DFT results

Formula  Space group  Method  V$_{MLIP}$ (MLIP-relaxed geometry, not DFT-relaxed) [Å3/atom]  MLFF formation energy E$_{form}$ of the MLFF-optimised structure without DFT re-optimisation [eV per atom]  MLP-predicted formation energy with respect to competing phases for a structure relaxed by the MLP only, without DFT [meV/atom]  lab value
trigonal Al$_4$SiS$_3$  P-3m1, trigonal  a learned potential, on a structure that the potential relaxed and DFT didn't  21.58  -0.669  158  -
cubic Au$_2$Tl$_3$  I-43d, cubic  a learned potential, on a structure that the potential relaxed and DFT didn't  25.24  0.180  180  -
Bi2O3F  Cc  a learned potential, on a structure that the potential relaxed and DFT didn't  14.59  -1.248  157  -
hexagonal MoRh  P-6m2, hexagonal  a learned potential, on a structure that the potential relaxed and DFT didn't  14.40  -0.086  109  -
GeOsSe  P21/c  a learned potential, on a structure that the potential relaxed and DFT didn't  17.14  -0.174  30  -
Hf4Si  P4/mcc  a learned potential, on a structure that the potential relaxed and DFT didn't  21.03  -0.251  213  -
trigonal CaSb$_6$S$_4$  P-3m1, trigonal  a learned potential, on a structure that the potential relaxed and DFT didn't  26.53  -0.498  94  -
rhombohedral Pt$_2$O$_4$S  R-3m, rhombohedral  a learned potential, on a structure that the potential relaxed and DFT didn't  11.64  -0.761  136  -
Ba4Zn10SiP12  I-43m  a learned potential, on a structure that the potential relaxed and DFT didn't  19.96  -0.580  120  -
trigonal Bi$_3$TaF$_6$  P-31m, trigonal  a learned potential, on a structure that the potential relaxed and DFT didn't  21.93  -2.197  120  -
tetragonal Y$_2$SbTe$_2$  P4/nmm, tetragonal  a learned potential, on a structure that the potential relaxed and DFT didn't  28.31  -1.442  56  -
tetragonal Li$_2$Rh$_3$Si$_5$  P4/mnc, tetragonal  a learned potential, on a structure that the potential relaxed and DFT didn't  14.69  -0.483  113  -
cubic Zr$_7$Al  Pm-3, cubic  a learned potential, on a structure that the potential relaxed and DFT didn't  21.90  -0.047  101  -
KTaTe3  Pnma  a learned potential, on a structure that the potential relaxed and DFT didn't  31.17  -0.632  51  KTaTe3 (P21/c): volume 33.06 Å³/atom (293 K, diffraction)
triclinic Hg$_4$TaF$_6$  P-1, triclinic  a learned potential, on a structure that the potential relaxed and DFT didn't  20.02  -2.074  23  -
hexagonal LiPd$_2$Ag$_2$  P6$_3$/mmc, hexagonal  a learned potential, on a structure that the potential relaxed and DFT didn't  14.94  -0.176  34  -
hexagonal Cu$_6$BeGe$_2$  P-62m, hexagonal  a learned potential, on a structure that the potential relaxed and DFT didn't  12.17  0.039  89  -
orthorhombic In$_3$Se$_2$F$_4$  Cmce, orthorhombic  a learned potential, on a structure that the potential relaxed and DFT didn't  19.65  -1.796  100  -
monoclinic Pd$_5$Ga$_2$O$_8$  C2/m, monoclinic  a learned potential, on a structure that the potential relaxed and DFT didn't  11.46  -1.095  57  -
tetragonal Y$_6$AgP$_3$S$_3$  P4/nmm, tetragonal  a learned potential, on a structure that the potential relaxed and DFT didn't  21.28  -1.884  95  -
monoclinic ZnGe$_2$Br$_6$  Cm, monoclinic  a learned potential, on a structure that the potential relaxed and DFT didn't  29.42  -0.714  51  -
orthorhombic HfPtZn  Cmcm, orthorhombic  a learned potential, on a structure that the potential relaxed and DFT didn't  16.95  -0.873  -67  -
tetragonal Na$_2$LiAu$_2$  P4$_2$/mnm, tetragonal  a learned potential, on a structure that the potential relaxed and DFT didn't  20.80  -0.194  92  -
rhombohedral La$_6$Y$_3$BiP$_6$S$_2$  R-3, rhombohedral  a learned potential, on a structure that the potential relaxed and DFT didn't  25.84  -1.868  45  -
B5CN4  Pmmm  a learned potential, on a structure that the potential relaxed and DFT didn't  6.29  -0.887  196  -
orthorhombic K$_5$AlO$_4$  Pna2$_1$, orthorhombic  a learned potential, on a structure that the potential relaxed and DFT didn't  18.96  -1.892  65  -
trigonal Zr$_2$Nb  P-3m1, trigonal  a learned potential, on a structure that the potential relaxed and DFT didn't  20.84  0.115  115  -
ZnRh2Se4  Fd-3m  a learned potential, on a structure that the potential relaxed and DFT didn't  19.93  -0.611  23  -
BNOF6  P1  a learned potential, on a structure that the potential relaxed and DFT didn't  11.97  -1.603  70  -
orthorhombic LiN  Cmce, orthorhombic  a learned potential, on a structure that the potential relaxed and DFT didn't  9.28  -0.204  109  -
Ta3C2  R3m  a learned potential, on a structure that the potential relaxed and DFT didn't  12.68  -0.638  101  -
trigonal IrPt$_2$Al$_6$  P-3m1, trigonal  a learned potential, on a structure that the potential relaxed and DFT didn't  16.84  -0.825  59  -